Calculated properties

HLE16 predicts that cristobalite-type BAsO4 (space group I-4) (-2.4% biaxial strain in the (110) plane) has a calculated smallest direct gap of 5.552 eV.

TPSSh predicts that TiSiC2 (space group P-4m2, #115) (pressurized to 5 GPa) has a calculated smallest direct gap of 1.217 eV.

r²SCAN+SOC gives FrAu3S2 (space group P-3m1) a calculated smallest direct gap of 2.358 eV.

mBEEF predicts that tetragonal VLaO4 (space group I4_1/amd, #141) has a calculated smallest direct gap of 3.498 eV.

N12-SX gives AlGaPAs (space group R3m, #160) (cell parameters taken from InAlPAs) a calculated smallest direct gap of 1.575 eV.

vdW-DF predicts that LaCaNaH6 (space group P3, #143) has a calculated smallest direct gap of 3.583 eV.

HSEsol predicts that Li2ZnSnS3Se (space group P1) has a calculated smallest direct gap of 3.102 eV and a mh* (harmonic average over directions) of 0.572 m_0.

HSE gives Mo2SSeTe2 (space group R3m, #160) ((0001)-plane biaxial strain: -2.4%) a calculated smallest direct gap of 1.605 eV.

BEEF-vdW predicts that Hg4Pb2Se3S3 (space group P1, #1) ((001)-plane biaxial strain: +3%) (remark: doubtful: it relaxed to a cell whose proportions differ from the given one's by over 8%) has a calculated smallest direct gap of 1.318 eV.

PBE0 gives AlGa3PAs3 (space group P3m1, #156) ((0001)-plane biaxial strain: +2%) a calculated smallest direct gap of 2.006 eV.

GFN1-xTB (tight binding) predicts that Mo3SSe4Te (space group Cm, #8) ((100)-plane biaxial strain: -2.4%) (remark: doubtful: it relaxed to a cell whose proportions differ from the given one's by over 8%) has a calculated smallest direct gap of 1.215 eV.

PBEsol+D3(BJ) gives Mg2Sr3BaAs4 (space group Cm, #8) a calculated smallest direct gap of 0.902 eV.

DD-r²SCANH predicts that CaTlSbBr2Cl4 (space group C2) (+1.5% uniaxial strain along [001]) has a calculated smallest direct gap of 4.952 eV.

HSE12s gives Zn2BeSTe2 (space group P6_3mc, #186) ((11-20)-plane biaxial strain: +3%) a calculated smallest direct gap of 1.197 eV.

TASK gives SnCa2Se2S (space group Imm2, #44) a calculated smallest direct gap of 1.979 eV.

GW (G0W0@r²SCAN) predicts that K2Cd2OSe2 (space group C2/m) (-3% biaxial strain in the (010) plane) has a calculated smallest direct gap of 2.632 eV.

ωB97X predicts that Al2Mg2Te4Se (space group P-3m1, #164) (under uniaxial strain of -1% in the [1-100] direction) has a calculated smallest direct gap of 6.105 eV.

LMBJ gives YSbO4 (space group Cmmm, #65) a calculated smallest direct gap of 3.174 eV.

GGA-PBEsol predicts that Sn2ZnPb3S6 (space group C2/m, #12) has a calculated smallest direct gap of 0.364 eV.

GFN1-xTB (tight binding) gives AlB7N8 (space group P3m1) a calculated smallest direct gap of 0.708 eV.

DFT-LDA predicts that Al4CO4 (space group Cmc2_1, #36) ([010] axis strained by +2%, remaining dimensions unchanged) has a calculated smallest direct gap of 3.889 eV.

HLE17 predicts that AlSbO3 (space group R3m, #160) has a calculated smallest direct gap of 3.940 eV.

HSE12s gives AuAs3O8 (space group C2/m, #12) a calculated smallest direct gap of 2.663 eV.

M08-HX predicts that KRbPdO2 (space group C2/m) has a calculated smallest direct gap of 6.531 eV.

mBJ predicts that tetradymite-type Bi2Se2Te ((0001)-plane biaxial strain: +0.75%) has a calculated smallest direct gap of 1.070 eV. In experiments on unstrained Bi2Se2Te (alloy, R-3m), the band gap is 0.25 eV (ARPES at 10-80 K).

r²SCAN0 gives MgCd2Se2Te (space group Imm2) a calculated smallest direct gap of 2.879 eV.

evGW@r²SCAN gives NOF (space group P212121) (at 4.5 GPa) (remark: doubtful: the cells may differ in a second way, such as a distortion that only some of them made, so their differences needn't come from the stated change) a calculated smallest direct gap of 6.787 eV.

HSE gives SnMgAsSb (space group R3m, #160) a calculated smallest direct gap of 0.631 eV.

r²SCAN gives AuIrSe2 (space group R-3m) (on the lattice of AuIrS2) a calculated smallest direct gap of 1.585 eV.

MVS predicts that Mg2ZnO3 (space group P-3m1) has a calculated smallest direct gap of 4.268 eV.

DD-RSH-CAM gives CdZnMg4S6 (space group C2/m, #12) (pressurized to 15 GPa) a calculated smallest direct gap of 3.416 eV.

HSE06+D3(BJ) gives PbPdS4 (space group C2/m, #12) (cell parameters taken from PdSnS4) a calculated smallest direct gap of 1.367 eV.